According to HSE, AlCu5 (space group P2/m) has a D(E) averaged from about 0.2 eV below to about 0.2 eV above E_F of 0.239 states/eV per atom.

At the r²SCAN level, Zr2TiBi (space group Cmcm) (remark: doubtful: it relaxed to a cell whose proportions differ from the given one's by over 8%) shows a D(E) averaged from about 0.2 eV below to about 0.2 eV above E_F of 1.137 states/eV per atom.

Measurements on Mn3Sn (P63/mmc) at ambient pressure find an ordered moment of 3 μB (for Mn, by neutron diffraction). At the HSE12s level, Mn3Sn (space group P63/mmc) (at 4 GPa) shows a D(E) averaged from about 0.2 eV below to about 0.2 eV above E_F of 0.457 states/eV per atom, an electron spin polarization in an energy window around E_F of -49.27 % and a largest local spin magnetic moment μ_spin of 3.848 μB.

According to r²SCAN, Ir5Al (space group P4/mmm) (same cell size and shape as Au5Al) has a D(E) averaged from about 0.2 eV below to about 0.2 eV above E_F of 1.303 states/eV per atom.